Simulation summary

DFT (PBEsol) predicts that Ca4Po3Te in Pm-3m (+3.6% biaxial strain in the (001) plane) has a mean atomic volume of 35.0 Å3/atom.
r2SCAN meta-GGA gives Fr₂LuAgI₅Br in No. 107 a mean atomic volume of 42.3 Å3/atom.
MACE-MPA-0 (machine-learned potential) gives InS in No. 58 a mean atomic volume of 24.9 Å3/atom. As measured, it has a volume of 23.29 Å³/atom (diffraction).
r2SCAN meta-GGA gives Al2GaSb3 in R3 a mean atomic volume of 29.3 Å3/atom.
MACE-MPA-0 (machine-learned potential) gives Ca₂AgAs in No. 225 a mean atomic volume of 24.3 Å3/atom.
DFT-LDA gives orthorhombic KCN in No. 59 a mean atomic volume of 20.1 Å3/atom.
r2SCAN+rVV10 gives InGa₃PSb₃ in No. 156 (-1% uniaxial strain along [0001]) a mean atomic volume of 27.6 Å3/atom.
HISS predicts that NbRh in No. 123 has a mean atomic volume of 15.3 Å3/atom. When it is measured, the volume is 15.38 Å³/atom (diffraction).
DFT (PBEsol) gives HgGa₂PbBr₄ in No. 12 a mean atomic volume of 29.0 Å3/atom.
PET-OMAD-S (machine-learned potential) gives MgCdHgSe3 in P-4m2 a mean atomic volume of 27.7 Å3/atom.
DFT (PBEsol) predicts that Y2B3C in Imm2 has a mean atomic volume of 11.1 Å3/atom.
DFT (PBEsol) gives Ba₅Ga in No. 123 a mean atomic volume of 48.7 Å3/atom.
r2SCAN meta-GGA predicts that ScCu₂Zn in No. 225 has a mean atomic volume of 14.4 Å3/atom.
r2SCAN meta-GGA gives Sn₃Si₂Ge in No. 8 a mean atomic volume of 27.5 Å3/atom.
SevenNet-l3i5 (machine-learned potential) gives HfPdCuIn in No. 216 a mean atomic volume of 17.2 Å3/atom.
r2SCAN meta-GGA predicts that CaSnF₆ in No. 225 has a mean atomic volume of 18.7 Å3/atom.
SevenNet-0+D3(BJ) (machine-learned potential) predicts that HfAs₂O₆F₂ in No. 164 has a mean atomic volume of 15.4 Å3/atom.
r2SCAN+rVV10 gives Pb₃TeSe₈ in No. 166 a mean atomic volume of 26.8 Å3/atom.
SCAN+rVV10 predicts that HfRh₂Zn in No. 225 has a mean atomic volume of 14.7 Å3/atom.
r2SCAN meta-GGA predicts that InPbI₂Br in No. 8 has a mean atomic volume of 41.9 Å3/atom.
MACE-MPA-0 (machine-learned potential) predicts that WPt₄ in No. 87 has a mean atomic volume of 15.5 Å3/atom.
DFT-LDA gives Be₂Zn in No. 227 a mean atomic volume of 9.3 Å3/atom.
r2SCAN meta-GGA gives Na₃Ir₃SeS₅ in No. 8 a mean atomic volume of 18.2 Å3/atom.
PET-OMAD-S (machine-learned potential) predicts that Mg2Sc2Pd in I4/mmm has a mean atomic volume of 20.7 Å3/atom.
DFT (PBEsol) predicts that PdAuNiSn₂ in No. 156 has a mean atomic volume of 18.0 Å3/atom.
DFT (PBEsol) predicts that Mg₄CuAl in No. 97 has a mean atomic volume of 19.2 Å3/atom.
optB86b-vdW+U predicts that YPt5Al2 in I4/mmm has a mean atomic volume of 15.8 Å3/atom.
PET-OMAD-S (machine-learned potential) gives trigonal BaSi₂ a mean atomic volume of 24.6 Å3/atom. When it is measured, the volume is 25.20 Å³/atom (diffraction).
PET-MAD-S 1.6 (machine-learned potential) predicts that BAl₂N₃ in No. 9 (-1% biaxial strain in the (100) plane) has a mean atomic volume of 8.6 Å3/atom.
GFN1-xTB (tight binding) predicts that SiC in No. 44 (+1.5% biaxial strain in the (010) plane) has a mean atomic volume of 11.9 Å3/atom. When unstrained SiC (24-layer polytype, R3m) is measured, the volume is 10.37 Å³/atom (diffraction).
MACE-MPA-0 (machine-learned potential) predicts that AuIn₃P₂Se₂ in No. 115 has a mean atomic volume of 27.6 Å3/atom.
DFT (PBEsol) predicts that Ir₅Pt in No. 65 has a mean atomic volume of 14.2 Å3/atom.